Computed values

ordered PbGe0.25Sn0.75 [Cmm2, No. 35], ε_[001] = +2.4%, uniaxial
functional: mBEEF
near-Fermi-level density of states (DOS, window half-width ≈ 0.2 eV): 0.196 states/eV per atom

K2NiF4-type MnO4Sr2
functional: DFT-PBEsol
remark: not the ground state
volume: 12.6 A^3/atom
lab value: volume = 12.80 Å³/atom (diffraction)

BiAlSe3 [R3m]
functional: r2SCAN+rVV10
enthalpy of formation: -0.63 eV atom⁻¹

O2SnZn [I4_1/amd, No. 141]
functional: SevenNet-0 (machine-learned potential)
enthalpy of formation: -1.00 eV atom⁻¹